Simulation summary

| Compound | Space group | experiment | Functional | Remark | Theoretical bandgap [eV] |
|---|---|---|---|---|---|
| Ti2SnC | R-3m | - | hybrid DFT (HSE06) | - | 0.00 |
| K₂HgCdBr₆ | R3 | - | hybrid DFT (HSE06) | - | 1.77 |
| SrMgBi₂ | I4/mmm | - | r2SCAN+rVV10 | - | 0.00 |
| GaNb₃O₉ | Pmc2₁ | - | GW (G0W0@r2SCAN) | - | 4.26 |
| Au₂Al₂Sn | I4/mmm | - | DFT (r2SCAN) | - | 0.00 |
| AgMnZrS₄ | Imma | - | hybrid DFT (HSE06) | - | 0.61 |
| CoIr₃ | R3̄m | - | hybrid DFT (HSE06) | - | 0.00 |
| ScRh3 | I4/mmm | - | DFT (r2SCAN) | - | 0.00 |
| YScS₂Br₂ | Pmm2 | - | hybrid DFT (HSE06) | - | 3.23 |
| CoFeRh₄S₈ | F4̄3m | - | hybrid DFT (HSE06) | - | 1.42 |
| RbSr₃Br₇ | C2/m | - | hybrid DFT (HSE06) | - | 5.13 |
| C₁₆H₁₉OP | P2₁ | - | r2SCAN+rVV10 | - | 4.30 |
| RbCaBr3 | Pnma | - | hybrid DFT (HSE06) | - | 5.96 |
| FeCoGa2 | P4/mmm | - | DFT (r2SCAN) | - | 0.00 |
| Co₂PoO₃Cl₂ | P2₁/m | - | hybrid DFT (HSE06) | - | 3.99 |
| NiI₃ | R3̄ | - | r2SCAN+U+rVV10 | - | 0.00 |
| LiCeHf₂N₄ | Cmcm | - | DFT (r2SCAN) | - | 0.00 |
| CaFe₂PN | Cmcm | - | hybrid DFT (HSE06) | - | 0.00 |
| BaCd2(PO4)2 | R-3 | - | hybrid DFT (HSE06) | - | 4.47 |
| scandia | Pna2₁ | Sc2O3 (Ia-3): band gap 6.3 eV | hybrid DFT (HSE06) | - | 5.99 |
| C10H24AlNO | P-1 | - | hybrid DFT (HSE06) | - | 5.50 |
| Mg6CoO8 | Fm-3m | - | hybrid DFT (HSE06) | - | 3.42 |
| Dy2CuGe6 | Amm2 | - | DFT (r2SCAN) | 4f levels left out | 0.00 |
| Mn₃TiSb₂(PO₄)₆ | P1 | - | hybrid DFT (HSE06) | - | 2.09 |
| As₄Se₂S₃ | C2/c | - | r2SCAN+rVV10 | - | 0.88 |
| CaCu₄Sb₂ | R3̄m | - | hybrid DFT (HSE06) | - | 0.00 |
| GeTeCl | P1̄ | - | r2SCAN+rVV10 | - | 0.26 |
| CsRbSiSe₂S | C2/m | - | hybrid DFT (HSE06) | - | 3.51 |
| AgIr₂S₄ | Fd3̄m | - | hybrid DFT (HSE06) | - | 0.00 |
| PdAu2In2 | R-3m | - | hybrid DFT (HSE06) | - | 0.00 |
| Sr3MgIr2O9 | P-3m1 | - | hybrid DFT (HSE06) | - | 0.00 |
| Sc₂S | Pnma | - | DFT (r2SCAN) | - | 0.00 |